Calculated properties

Au$_{2}$Ag$_{6}$Bi (#71), at 1.5 GPa by MACE-MPA-0 (machine-learned potential) => volume per atom 19.1 Å^3/atom
YTiCu$_{6}$ (#25) by SevenNet-l3i5 (machine-learned potential) => volume per atom 14.7 Å^3/atom
CdS (R3m), -3% uniaxial strain along [1-100] by HSE06 => volume per atom 25.3 Å^3/atom; vs measured: unstrained CdS (F-43m): volume = 24.81 Å³/atom (diffraction)
scandium dodecaboride (#225), at 4.5 GPa by BEEF-vdW => volume per atom 7.7 Å^3/atom; vs measured: ScB12 (Fm-3m) at ambient pressure: volume = 7.80 Å³/atom (diffraction)
ordered Ge$_{0.25}$Si$_{0.75}$ (#59) by MACE-MPA-0 (machine-learned potential) => volume per atom 21.1 Å^3/atom
Al5PSb4 (I-4), at 3 GPa by PET-OMAD-S (machine-learned potential) => volume per atom 25.8 Å^3/atom
Al$_{5}$NAs$_{2}$Sb$_{2}$ (#160) by rVV10 => volume per atom 23.6 Å^3/atom
InGeTe$_{3}$ (#148), -3% biaxial strain in the (0001) plane by r2SCAN+D3(BJ) => volume per atom 30.5 Å^3/atom
arsenic trioxide (#160) by HSE06+D3 => volume per atom 18.5 Å^3/atom; vs measured: As2O3 (P21/c): volume = 16.25 Å³/atom (100 K, diffraction)
MgCd$_{8}$ (#139) by r2SCAN+D3(BJ) => volume per atom 20.9 Å^3/atom
Ba2CuSi2O7 (P-421m) by PBEsol => volume per atom 15.1 Å^3/atom; vs measured: volume = 15.19 Å³/atom (diffraction)
SrCuO2 (Cmcm), at 10 GPa by r2SCAN => volume per atom 13.1 Å^3/atom
RhCo$_{2}$Ni (#25) by MACE-MPA-0 (machine-learned potential) => volume per atom 11.9 Å^3/atom
HfPtS$_{4}$ (#1) by rev-vdW-DF2 => volume per atom 20.6 Å^3/atom
Ca$_{2}$RuBiO$_{6}$ (#12) by LDA (remark: doubtful) => volume per atom 12.9 Å^3/atom
Ruddlesden-Popper strontium orthotitanate (#139), +1.5% biaxial strain in the (001) plane by rigid-ion Morse (force field) => volume per atom 14.1 Å^3/atom; vs measured: unstrained Sr2TiO4 (I4/mmm): volume = 13.58 Å³/atom (diffraction)
Sc$_{5}$PSe$_{4}$ (#87), at 4 GPa by PBEsol => volume per atom 18.7 Å^3/atom
NiZn$_{2}$Cu$_{4}$ (#160) by PBEsol => volume per atom 11.8 Å^3/atom
AuCu$_{2}$Li (#119), +1.6% biaxial strain in the (110) plane by r2SCAN => volume per atom 13.4 Å^3/atom
rubidium potassium copper antimonide (RbK2Cu3Sb2) (#166) by PBEsol => volume per atom 27.7 Å^3/atom
Sr$_{3}$BiO$_{6}$ (#148), +1% uniaxial strain along [0001] by r2SCAN => volume per atom 16.6 Å^3/atom
Ag$_{2}$InF$_{5}$ (#63), +0.5% biaxial strain in the (010) plane by r2SCAN => volume per atom 17.4 Å^3/atom
Ba$_{3}$Ta$_{2}$O$_{3}$S$_{4}$ (#173) by r2SCAN => volume per atom 23.3 Å^3/atom
Co$_{5}$CuTi$_{6}$ (#65), -1% biaxial strain in the (100) plane by PBEsol => volume per atom 12.8 Å^3/atom